{"compound": "LiCa3OsO6", "space_group": "R-3c", "method": "SCAN", "Os spin magnetic moment ms [Bohr magnetons]": 1.30, "experiment": "ordered moment 2.2 μB (for Os, neutron powder diffraction)"}
{"compound": "BaCoF4", "space_group": "Cmc21", "method": "r2SCAN+rVV10", "ΔEf [eV/atom]": -3.3}
{"compound": "K2Mg(CO3)2", "space_group": "R-3m", "method": "r2SCANh", "calculated smallest direct gap [eV]": 5.96}
{"compound": "Cs2CO3", "space_group": "P21/c", "method": "PBE0", "calculated E_gap [eV]": 5.5}
{"compound": "Zn2GeO4", "space_group": "R-3", "method": "rev-vdW-DF2", "cell length a [angstrom]": 14.341, "unit-cell edge length c [angstrom]": 9.587, "experiment": "a = 14.27, c = 9.581 Å (diffraction)"}
{"compound": "SmPO4", "space_group": "P21/c", "method": "r2SCAN", "remark": "of the electrons alone, at long wavelengths", "index of refraction (n)": 1.82, "birefringence": 0.0670}
{"compound": "SeCl4", "space_group": "C2/c", "method": "r2SCAN", "cohesive energy [eV/atom]": 1.99}
{"compound": "orthorhombic perovskite LaGaO3", "method": "r2SCAN+rVV10", "ΔEf [eV/atom]": -3.0}
{"compound": "Heusler Rh2CuSn", "method": "SCAN", "cell length a [angstrom]": 6.137, "experiment": "a = 6.146 Å (Heusler)"}
{"compound": "tetragonal Na3SbS4", "space_group": "P-421c", "method": "HSE06", "remark": "the highest polar mode's", "zone-center TO phonon frequency [cm⁻¹]": 402}
{"compound": "EuCdGeS4", "space_group": "Ama2", "method": "BEEF-vdW", "ΔEf [eV/atom]": -1.0}
{"compound": "Al2SiO4(OH)2", "space_group": "Pnma", "method": "r2SCAN+D4", "cell length a [angstrom]": 8.939, "length of lattice vector b [angstrom]": 8.501, "unit-cell edge length c [angstrom]": 4.656}
{"compound": "Fe2SiO4 olivine", "method": "LDA, Reuss's bound, as under hydrostatic pressure", "bulk modulus K [GPa]": 145, "experiment": "bulk modulus 138 GPa (300 K, adiabatic)"}
{"compound": "Na3MoO4Cl", "space_group": "P4/nmm", "method": "PBEsol", "volume [A^3/atom]": 17, "experiment": "volume 16.66 Å³/atom (296 K, diffraction)"}
{"compound": "ScCl3", "space_group": "R-3", "method": "vdW-DF2", "ΔEf [eV/atom]": -2.4, "experiment": "formation enthalpy -925.1 kJ/mol (298 K)"}
{"compound": "gamma-CuI", "space_group": "F-43m", "method": "r2SCAN+rVV10", "longitudinal sound speed [km/s]": 3.39, "shear-wave speed [km/s]": 1.62, "Debye temperature [K]": 179, "experiment": "longitudinal speed of sound 2.797 km/s (zincblende, single crystal, 300 K, Hill average of single-crystal constants, ultrasonic pulse), Debye temperature 181 K (zincblende)"}
{"compound": "vacancy-ordered double perovskite Rb2TeBr6", "space_group": "Fm-3m", "method": "revTPSS", "volume [A^3/atom]": 37}
{"compound": "spinel ZnGa2O4", "space_group": "Fd-3m", "system": "geometry: r2SCAN", "method": "r2SCAN with independent particles and HSE06's gap, at 589 nm", "index of refraction (n)": 1.91, "birefringence": 0.000, "experiment": "refractive index 1.948 (spinel, single crystal, at 600 nm, ellipsometry)"}
{"compound": "Bi-I", "method": "r2SCAN", "elastic stiffness constant C33 [GPa]": 25.3, "elastic stiffness constant C44 [GPa]": 11.7, "elastic stiffness constant C66 [GPa]": 24.1, "experiment": "C33 38.2 GPa (single crystal, 298 K, adiabatic), C44 11.2 GPa (trigonal, single crystal, 298 K, adiabatic), C66 19.41 GPa (290 K, ultrasonic pulse echo)"}
{"compound": "CeB6", "space_group": "Pm-3m", "method": "optB86b-vdW", "cell length a [angstrom]": 4.112, "experiment": "a = 4.137 Å (D2_1)"}
{"compound": "HfAu2", "space_group": "I4/mmm", "method": "HSE06", "volume [A^3/atom]": 18}
{"compound": "cyanospinel K2Zn(CN)4", "method": "LDA", "cell length a [angstrom]": 12.144, "experiment": "a = 12.57 Å (H1_1 (spinel type), diffraction)"}
{"compound": "H4B2O4", "space_group": "P21/c", "method": "BLYP", "remark": "it relaxed far from the starting structure", "volume [A^3/atom]": 24, "experiment": "volume 8.98 Å³/atom (273 K, diffraction)"}
{"compound": "MgFe2O4", "space_group": "Imma", "method": "r2SCAN+D3", "remark": "D3 may have made this false; the highest of several in any direction; with HSE06's ε∞", "ωLO(q → 0) [cm⁻¹]": 751}
{"compound": "fluorite-type AuGa2", "method": "rVV10", "volume [A^3/atom]": 21, "experiment": "volume 18.57 Å³/atom (diffraction)"}
{"compound": "TlPbI3", "space_group": "Cmcm", "system": "after r2SCAN+rVV10 structural relaxation", "method": "HLE17", "calculated E_gap [eV]": 2.9, "experiment": "band gap 2.23 eV (powder, 295 K, diffuse reflectance)"}
{"compound": "cubic SrF2", "method": "optB88-vdW", "rigidity modulus μ of the isotropic aggregate [GPa]": 33.7, "aggregate Young's modulus [GPa]": 87.3, "isotropic Poisson ratio ν": 0.294, "elastic stiffness constant C11 [GPa]": 122, "elastic stiffness constant C12 [GPa]": 45.1, "elastic stiffness constant C13 [GPa]": 45.1, "experiment": "shear modulus 34.95 GPa (fluorite, 298 K, Hill average of single-crystal constants, ultrasonic pulse), Young's modulus 89 GPa, Poisson's ratio 0.29, C11 123.5 GPa (fluorite, single crystal, 300 K, ultrasonic), C12 43.05 GPa (fluorite, single crystal, 300 K, ultrasonic)"}
{"compound": "α-CsCl", "space_group": "Pm-3m", "method": "LAK", "elastic stiffness constant C33 [GPa]": 41.8, "elastic stiffness constant C44 [GPa]": 10.7, "elastic stiffness constant C66 [GPa]": 10.7, "experiment": "C44 8.08 GPa (single crystal, 300 K)"}
{"compound": "sulvanite Cu3VS4", "space_group": "P-43m", "method": "optB88-vdW", "cell length a [angstrom]": 5.402, "experiment": "a = 5.398 Å (cubic)"}
{"compound": "SrBi2Nb2O9", "space_group": "Cmc21", "method": "r2SCAN", "remark": "the highest polar mode's", "zone-center TO phonon frequency [cm⁻¹]": 885}
{"compound": "wurtzite BeO", "space_group": "P63mc", "method": "vdW-DF-cx", "rigidity modulus μ of the isotropic aggregate [GPa]": 153, "aggregate Young's modulus [GPa]": 369, "isotropic Poisson ratio ν": 0.203, "elastic stiffness constant C11 [GPa]": 425, "elastic stiffness constant C12 [GPa]": 116, "elastic stiffness constant C13 [GPa]": 79.9, "experiment": "shear modulus 168 GPa (isotropic average of measured elastic constants), Young's modulus 345 GPa (ceramic, 99.5% pure), Poisson's ratio 0.26 (ceramic, 99.5% BeO), C11 460.6 GPa (bromellite, single crystal), C12 127 GPa (bromellite), C13 88.48 GPa (hexagonal, single crystal, 298 K)"}
{"compound": "rutile SnO2", "space_group": "P42/mnm", "method": "RPBE", "highest zone-centre mode frequency (LO/TO splitting included) [cm⁻¹]": 687}